Calculated properties

formula  space group  system  method  remark  result  measured
Si5Sn  R32  -  PET-MAD-S 1.6 (machine-learned potential)  without LO-TO splitting  highest optical phonon frequency at Γ 270 cm-1  -
VB  Cmcm, no. 63  cell parameters taken from NiB  DFT-PBEsol  -  mean nearest-neighbour (NN) spacing 1.932 Å; mean bond length between the V site and its 7 nearest neighbours 2.139 Å  -
GaAlP2  P-4m2, no. 115  -  DFT (LDA)  doubtful  average electron effective mass 0.39 m_e  -
K2HI  P4/mmm  -  DFT-PBEsol  -  Θ_D (elastic) 173.2 K  -
rock-salt TiC  -  -  DFT (r2SCAN)  -  Drude ħω_p (rms average over x, y and z) 3.835 eV; direction-averaged ρλ 23.14 10⁻¹⁶ Ω m²; Poisson's ratio (Voigt–Reuss–Hill average) 0.204; speed of sound (longitudinal, polycrystalline) 10.32 km/s; shear sound speed (polycrystalline) 6.289 km/s; Θ_D (elastic) 955.8 K  Poisson's ratio 0.19 (ceramic, 298 K, hot-pressed, pulse echo overlap), longitudinal speed of sound 10.12 km/s (ceramic, ultrasonic pulse-echo), transverse speed of sound 6.1 km/s (ceramic, 96% dense, pulse-echo ultrasonic), Debye temperature 845 K (calorimetric, per gram-atom basis, average or preferred value, low-temperature heat capacity)
AlBN2  Cm, no. 8  biaxial ε_∥ = -0.5%, (001) plane  rev-vdW-DF2  -  calculated lowest direct bandgap 3.475 eV  -
TaTiAl2  P4/mmm, no. 123  superlattice with 1/1 periodicity  DFT (r2SCAN)  -  atomic volume 16.3 Å³ per atom  -
AlB2-type ZrB2  -  under 10 GPa pressure  DFT (LDA)  -  density of states within about 0.2 eV of the Fermi energy 0.098 states/eV per atom; G_VRH 273.1 GPa; polycrystalline Young's modulus (Hill) 628.3 GPa; elastic stiffness constant C11 668.5 GPa; elastic stiffness constant C12 78.16 GPa; elastic stiffness constant C13 168.5 GPa  ZrB2 (P6/mmm) at ambient pressure: shear modulus 221.2 GPa, Young's modulus 500 GPa (ceramic, 298 K, hot-pressed, transverse direction, some anisotropy, pulse-echo), C12 56.9 GPa (single crystal, 300 K), C13 120.5 GPa (single crystal, 300 K); ZrB2 (hexagonal, P6/mmm) at ambient pressure: C11 568 GPa
AlBP2  P-4m2, no. 115  -  DFT (LDA)  -  Θ_D (elastic) 712.1 K  -
TaP  P63/mmc, no. 194  -  DFT-PBEsol  -  density of states within about 0.2 eV of the Fermi energy 0.340 states/eV per atom; Drude ħω_p (rms average over x, y and z) 3.383 eV; ħω_p,ab 3.385 eV; c-axis Drude plasma frequency 3.380 eV; direction-averaged ρλ 19.47 10⁻¹⁶ Ω m²; product of resistivity and electron mean free path in the ab plane 19.32 10⁻¹⁶ Ω m²  -
YLu3Pt4Sb4  P-43m, no. 215  -  DFT-PBEsol  -  formation energy -1.19 eV atom⁻¹  -
Nb2W2CN  P4mm, no. 99  -  DFT-PBEsol  -  B_0 316 GPa  -
tetragonal PbTiO3  P4mm, no. 99  biaxial ε_∥ = +2%, (001) plane  DFT-PBE  -  hole effective mass (harmonic mean over directions) 0.502 m_e  -
AlBNP  P3m1, no. 156  uniaxial [11-20] strain of +1%  DFT-PBEsol  -  atomic volume 11.5 Å³ per atom  -
RuAu  P-6m2, no. 187  -  DFT (LDA)  without LO-TO splitting  highest optical phonon frequency at Γ 218 cm-1  -
AlB2-type MgB2  P6/mmm  +1.6% uniaxial strain along [0001], other dimensions held  DFT-PBEsol  -  mean nearest-neighbour (NN) spacing 2.015 Å; d_min(Mg–first shell) 2.506 Å; first-shell Mg bond distance (max.) 2.506 Å  -